First-principles data

Calculations on La2CoGaO6 in No. 11 with r²SCAN+U yield a ΔEf of -2.80 eV/atom.
Calculations on ScAl in No. 63 with DFT (PBE) yield a ΔEf of -0.41 eV/atom.
With DFT (PBE), we obtain for CuZr4S8 in No. 216 a ΔEf of -1.45 eV/atom.
Calculations on BaNi2V2O8 in R-3 with DFT (r2SCAN) yield a ΔEf of -2.38 eV/atom.
With DFT (r2SCAN), we obtain for Li3Al6O8 in No. 164 a ΔEf of -2.69 eV/atom.
With r²SCAN+rVV10, we obtain for ordered RbMgAs0.5P0.5 in No. 187 a ΔEf of -0.66 eV/atom.
Calculations on LaTa8N in No. 139 with DFT (r2SCAN) yield a ΔEf of -0.16 eV/atom.
With DFT (r2SCAN), we obtain for Na4Si2As2O3 in P321 a ΔEf of -1.61 eV/atom.
Calculations on CaIr3In4 in No. 123 with DFT (r2SCAN) yield a ΔEf of -0.35 eV/atom.
With r²SCAN+U+rVV10, we obtain for CsCoFeO4 in No. 82 a ΔEf of -1.37 eV/atom.
Calculations on Hg2As3I in No. 15 with r²SCAN+rVV10 yield a ΔEf of -0.13 eV/atom.
With DFT (r2SCAN), we obtain for GdCoSi2 in No. 63 a ΔEf of -0.72 eV/atom.
With DFT (r2SCAN), we obtain for LaIr2Si2 in No. 139 a ΔEf of -1.12 eV/atom.
With DFT (r2SCAN), we obtain for CsRbZrF6 in R3 a ΔEf of -3.65 eV/atom.
Measurements on Gd2Fe17 (R-3m) find a formation enthalpy of -43.7 kJ/mol (298 K, solution calorimetry in molten Al). Calculations on Th2Zn17-type Gd2Fe17 with DFT (PBE) yield a ΔEf of 0.00 eV/atom.
With r²SCAN+rVV10, we obtain for cesium trifluorostannate (CsSnF3) in No. 198 a ΔEf of -2.66 eV/atom.